DFT results

Li4UO5 (I4/m), (001) biaxial strain, ε = +2.25%
functional: N12
static dielectric constant ε_0: 17.2

SiBr3 (R-3)
functional: HSE06+D3
calculated band gap E_g: 5.33 eV

RhC6N6H3 (P-31m), (0001) biaxial strain, ε = -1.2%
functional: HSE06
a-axis lattice constant: 6.633 Å
cell length c: 5.741 Å
density: 1.989 g/cm³
average nearest-neighbour interatomic distance: 1.223 Å
shortest C–X distance (X in the first shell): 1.149 Å
longest center-to-vertex distance in the C coordination polyhedron: 1.149 Å
experiment: unstrained RhC6N6H3 (trigonal, P-31m): a = 6.56, c = 5.89 Å

ordered Si0.5Sn0.5 (P63mc)
functional: PBEsol
remark: doubtful: the gap is so narrow that the bands may be crossed or inverted
calculated smallest valence-to-conduction band gap at the same k-point: 0.114 eV

TaAu2Pd (Pmmn)
functional: LAK
density of states N(E) averaged over approximately E_F ± 0.2 eV: 0.498 states/eV per atom

ordered LiAl0.25Ga0.75O2 (P1)
functional: PBEsol
CBM effective mass: 0.42 m_0

H2AlCl5 (P1)
functional: LDA
CBM effective mass: 0.54 m_0

LiTiPtGa (P-43m)
functional: WC
average volume per atom: 14.3 A^3/atom

TaCo3 (R-3m)
functional: BEEF-vdW
average volume per atom: 12.1 A^3/atom
experiment: volume 12.21 Å³/atom (diffraction)

Co3Pt2Cu2 (C2/m)
functional: MACE-MPA-0 (machine-learned potential)
remark: without LO-TO splitting
maximum zone-center phonon frequency (no LO-TO splitting): 220 cm-1

BaSrHg2Sb2 (P-3m1)
functional: SCAN
remark: doubtful: it includes the strain energy of another functional's geometry
ΔE_f: -0.77 eV per atom

Ni2PdSn2 (P3m1)
functional: PET-OMat-S (machine-learned potential)
ΔE_f: -0.32 eV per atom

ZrV2Se4Te2 (P3m1)
functional: rev-vdW-DF2
magnetic moment per atom: 0.24 Bohr magnetons per atom

ordered Ga0.75Al0.25P (Cm)
functional: LDA
remark: doubtful
CBM effective mass: 0.27 m_0

In2CrTeO8 (Cmmm)
functional: PBEsol
magnetic moment per atom: 0.17 Bohr magnetons per atom

demicheleite-(Br) (BiSBr) (Pnma)
functional: PBE0@PBE
calculated smallest valence-to-conduction band gap at the same k-point: 3.488 eV
experiment: BiSBr (Pnma): smallest direct gap 1.97 eV (nanostructure, diffuse reflectance)